| Crystal | Symmetry | Case | Method | Remark | Result | measured |
|---|---|---|---|---|---|---|
| In | I4/mmm | Cd substituting for In, 1 in 27 | r²SCAN | doubtful: the k-mesh, or the interpolation on it, may be too coarse | unit-cell parameter a 3.414 Å; lattice parameter c 4.485 Å | - |
| Ge2SbBiTe5 | P3m1, No. 156 | substitutional As on the Te site (next to 3 Bi), 20% As substitution | rev-vdW-DF2 | - | unit-cell parameter a 4.192 Å; lattice parameter c 17.11 Å; ⟨dNN⟩ (dopant site, 3-fold coordination) 2.835 Å; relative change in volume per atom -5.742 % | - |
| MoNiCuAl | Pmmm, No. 47 | substitutional Ga on the Al site, 12.5% Ga substitution | GGA-PBEsol | - | unit-cell parameter a 3.651 Å; lattice parameter b 3.707 Å; lattice parameter c 3.795 Å; ⟨dNN⟩ (dopant site, 12-fold coordination) 2.635 Å; relative change in volume per atom 0.005 % | - |
| FeCo2 | P-3m1 | - | GGA-PBEsol | - | unit-cell parameter a 2.473 Å; lattice parameter c 6.097 Å | - |
| Sc3InN4 | C2/m, No. 12 | substitutional Zr on the Sc site (site 1 of 3), 8.33% Zr substitution | GGA-PBEsol | - | unit-cell parameter a 21.00 Å; lattice parameter b 3.200 Å; lattice parameter c 5.543 Å; ⟨dNN⟩ (dopant site, 6-fold coordination) 2.224 Å; relative change in volume per atom 0.304 % | - |
| NbP | I41md | W substituting for Nb, 1 in 18 | DFT-LDA | - | unit-cell parameter a 3.291 Å; lattice parameter c 11.22 Å; ⟨dNN⟩ (dopant site, 6-fold coordination) 2.477 Å; relative change in volume per atom -0.545 % | - |
| tetragonal WSi2 | I4/mmm, No. 139 | substitutional Nb on the W site, -2.4% (001) epitaxial strain, dopant fraction 1/9 | GGA-PBE | - | unit-cell parameter a 3.152 Å; lattice parameter c 7.982 Å; ⟨dNN⟩ (dopant site, 10-fold coordination) 2.614 Å; relative change in volume per atom 0.569 % | - |
| HfZr3N4 | Pm-3m | Ti substituting for Hf, 1 in 4 | r²SCAN | - | unit-cell parameter a 4.558 Å; ⟨dNN⟩ (dopant site, 6-fold coordination) 2.290 Å; relative change in volume per atom -0.718 % | - |
| Ni3Al5 | P4/mmm, No. 123 | - | GGA-PBEsol | - | unit-cell parameter a 3.839 Å; lattice parameter c 6.910 Å | - |
| Mg2Cd2ZnHgTe6 | C2, No. 5 | - | r²SCAN | - | unit-cell parameter a 6.457 Å; lattice parameter b 19.32 Å; lattice parameter c 6.460 Å | - |
| Pt10PbSnSi2 | Pmmm, No. 47 | - | GGA-PBEsol | - | unit-cell parameter a 3.969 Å; lattice parameter b 7.083 Å; lattice parameter c 7.953 Å | - |
| HfTa3C4 | R-3m, No. 166 | +3% biaxial strain in the (111) plane | GGA-PBE | - | unit-cell parameter a 6.574 Å; lattice parameter c 7.664 Å | - |
| GeSb2Se4 | R3m | In substituting for Ge, 1 in 4 | rev-vdW-DF2 | - | unit-cell parameter a 4.039 Å; lattice parameter c 38.84 Å; ⟨dNN⟩ (dopant site, 3-fold coordination) 2.746 Å; relative change in volume per atom 0.617 % | - |
| Ag5Pb2O6 | P-31m, No. 162 | substitutional Sn on the Pb site, 1-in-4 replacement | r²SCAN | - | unit-cell parameter a 5.915 Å; lattice parameter c 6.444 Å; ⟨dNN⟩ (dopant site, 6-fold coordination) 2.106 Å; relative change in volume per atom -1.759 % | - |
| wurtzite InSb | P63mc | - | GGA-PBEsol | - | unit-cell parameter a 4.599 Å; lattice parameter c 7.569 Å; density ρ 5.668 g/cm3; mean distance to the closest neighbouring atom 2.821 Å; minimum interatomic distance 2.821 Å | InSb (P63mc): a = 4.571, c = 7.522 Å (nanostructure, X-ray diffraction); InSb (zincblende, F-43m): density 5780 kg/m³ (298 K) |
| KCaCO3F | P-6m2, No. 187 | - | GGA-PBE | - | unit-cell parameter a 5.165 Å; lattice parameter c 4.509 Å; density ρ 2.522 g/cm3; mean distance to the closest neighbouring atom 1.788 Å; minimum interatomic distance 1.299 Å | a = 5.097, c = 4.455 Å |